Computed values

| Compound | Symmetry | Theory | Formation energy per atom [eV per atom] | lab value |
|---|---|---|---|---|
| Cu3KS2 | P6_3/mmc | hybrid DFT (HSE06) | -0.63 | - |
| NbTaCs2Te6 | Fm-3m | DFT (r2SCAN) | -0.54 | - |
| CdRh2Se4 | Fd-3m | r2SCAN+rVV10 | -0.57 | - |
| CrNa4SeBr3 | P4/nmm | DFT (r2SCAN) | -1.44 | - |
| CsClO4 | I41/amd | hybrid DFT (HSE06) | -0.65 | CsClO4 (Pnma): formation enthalpy = -443 kJ/mol (at 298 K) |
| Na2Sr8Si3Bi2 | R-3m | DFT (r2SCAN) | -0.60 | - |
| CuRe2Nb3Ti2 | P4/mmm | DFT (r2SCAN) | -0.25 | - |
| YIn2N3 | Cmc21 | DFT (r2SCAN) | -0.63 | - |
| AlLiSiO4 | I-4 | DFT (r2SCAN) | -3.00 | AlLiSiO4 (phase not stated): formation enthalpy = -2124.2 kJ/mol (298 K) |
| Mn5As2Se2 | Cccm | DFT (r2SCAN) | -0.64 | - |
| Ga2SeS2 | Imm2 | r2SCAN+rVV10 | -0.76 | - |
| InRh5EuAs2 | P4/mmm | DFT (r2SCAN) | -0.66 | - |
| GeNF | Iba2 | r2SCAN+rVV10 | -1.20 | - |
| Rb2LiMoCl6 | P-3m1 | r2SCAN+U+rVV10 | -1.90 | - |
| W4MnFeB4 | P4/mbm | DFT (r2SCAN) | -0.41 | - |
| C4O2S4 | P21/c | HSE06+D3 | -0.15 | - |
| BPO4 | C222_1 | PBE0 | -2.40 | - |
| HgSi2O5 | P1 | r2SCANh | -2.33 | - |
| ScNaCs2Cl6 | R-3m | r2SCAN+rVV10 | -2.46 | - |
| Mn5O8B2 | C2 | r2SCAN+U | -2.15 | - |
| CrCoF6 | R-3 | DFT-PBE | -2.24 | - |
| Sn2Pt2MnTa | P-4m2 | DFT (r2SCAN) | -0.56 | - |
| FeMoScB2 | Cmmm | DFT (r2SCAN) | -0.44 | - |
| AgCs2Br4 | P4/mmm | r2SCAN+rVV10 | -1.30 | - |
| KOCN | Ima2 | DFT-PBE | -0.98 | - |
| NiEuSi3 | I4mm | DFT-PBE | -0.60 | - |
| Be2Ni5V | P4/mmm | DFT (r2SCAN) | -0.31 | - |
| MnSiN2 | I-42d | DFT (r2SCAN) | -0.90 | - |
| Zn3Ir4Sc | Cmmm | DFT (r2SCAN) | -0.45 | - |
| AlLuB8 | Cmmm | DFT-PBE | -0.10 | - |
| Ho2S3 | R-3c | DFT (r2SCAN) | -2.39 | - |
| TlMnY | P-62m | DFT (r2SCAN) | -0.29 | - |